Computed values

At the linear response in PBEsol, with spin-orbit coupling level, Sc₆OsBi₂ (space group P6̄2m) shows an electron-phonon coupling constant λ including spin-orbit coupling of 0.64.
According to DFT (r2SCAN), MnFeB3 (space group Cmcm) has a ΔE_f of -0.29 eV/atom.
At the AMSET without the carriers' screening of phonons (r2SCAN's bands fitted to HSE06's, with spin-orbit coupling) level, HgZnS₂ (space group R3m) shows a ratio of POP to total scattering rate for electrons in the pristine crystal at T = 900 K of 96 %, a thermoelectric power factor (PF) anisotropy ratio, best/worst axis, with electron doping optimised for the best axis (AMSET, T = 900 K) of 1.1, a maximum n-type power factor along the best axis at 900 K (AMSET) of 4.1 μW/(cm K²), an electron conductivity σ_n at 900 K (10¹⁹ electrons/cm³, AMSET) of 78 S/cm and an AMSET carrier mobility at an n-type doping level of 10¹⁹ cm⁻³ and T = 900 K of 48 cm2/V·s.
At the r2SCAN+rVV10 level, γ-MgH₂ shows an incompressibility of 52 GPa. In experiments on it, the bulk modulus is 44 GPa (295 K).
At the DFT (r2SCAN) level, Mg₄GeN₄ (space group P1̄) shows a shear modulus of 90 GPa and an E-modulus of 222 GPa.
According to r2SCAN+rVV10, CuIn₅Te₈ (space group P4̄2m) has a lattice thermal conductivity along the a axis at 300 K from the Boltzmann transport equation with r2SCAN of 2.46 W m⁻¹ K⁻¹, a b-axis κ_l at T = 300 K obtained by solving the BTE with the r²SCAN functional of 2.46 W m⁻¹ K⁻¹, a c-axis lattice thermal conductivity at 300 K from the Boltzmann transport equation with r2SCAN of 2.07 W m⁻¹ K⁻¹, a MFP below which phonons contribute 50% of κ_lat at 300 K (r²SCAN, BTE) of 47.3 nm, an isotope-pure κ_ph at T = 300 K, averaged over directions (BTE, r2SCAN) of 2.35 W m⁻¹ K⁻¹ and a 4-phonon to total scattering rate ratio for heat-carrying modes (phonon BTE, r2SCAN, 300 K) of 13.1 %.
According to r2SCAN+U with independent particles and r2SCAN+U's gap, Li7W5O16 (space group P1) has a polarization anisotropy of the absorption onset of 0.24 eV, an independent-particle electronic dielectric constant of 5.08, an α at λ = 589 nm of 3.68 per μm and a photovoltaic efficiency limit for an absorber thickness of 30 nm of 6.0 %.
According to DFT (r2SCAN), ZrTa₂C₃ (space group Immm) has an incompressibility of 302 GPa.